First-principles data

Calculations on 4H-SiC (P63mc) (at 6 GPa) with r²SCAN yield a cell volume per atom of 10.1 A^3/atom. Experiment gives SiC (R3m) at ambient pressure a volume of 10.36 Å³/atom (diffraction).
With GGA-PBEsol, we obtain for LiAlS2 (lithium aluminum sulfide) (P3m1, no. 156) (-3% isotropic strain within the (0001) plane) a cell volume per atom of 18.8 A^3/atom.
With GGA-PBEsol, we obtain for ilmenite-type MnNiO3 (R-3, no. 148) a cell volume per atom of 9.0 A^3/atom.
Calculations on ZnGeN2 (R3m) with GGA-PBEsol yield a cell volume per atom of 11.5 A^3/atom. In the lab, ZnGeN2 (Pna21) shows a volume of 11.40 Å³/atom (diffraction).
With GGA-PBEsol, we obtain for Sc4AlN5 (scandium aluminum nitride) (I4/mmm, no. 139) (at 2.5 GPa) a cell volume per atom of 10.6 A^3/atom.
With MACE-MPA-0 (machine-learned potential), we obtain for WMoN2 (tungsten molybdenum nitride) (Imm2, no. 44) (uniaxial strain ε = -2.4% along [010]) a cell volume per atom of 9.8 A^3/atom.
Calculations on Zr3HfSi3Ge (Pm, no. 6) with MACE-MPA-0 (machine-learned potential) yield a cell volume per atom of 17.8 A^3/atom.
Calculations on AlB7N8 (Fmm2, no. 42) (at 0.5 GPa) with r2SCAN+D3(BJ) yield a cell volume per atom of 9.2 A^3/atom.
With AM05, we obtain for MgZnHgTe3 (magnesium zinc mercury telluride) (Imm2, no. 44) a cell volume per atom of 32.3 A^3/atom.
Calculations on LaYO3 (lanthanum yttrium oxide) (P3m1, no. 156) (uniaxial strain ε = +0.75% along [0001]) with GGA-PBE yield a cell volume per atom of 15.3 A^3/atom.
With PBEsol+D3(BJ), we obtain for GaAlSb2 (gallium aluminum antimonide) (P3m1, no. 156) a cell volume per atom of 27.9 A^3/atom.
With LDA, we obtain for GeSc2Se2Te2 (R3m, no. 160) a cell volume per atom of 26.4 A^3/atom.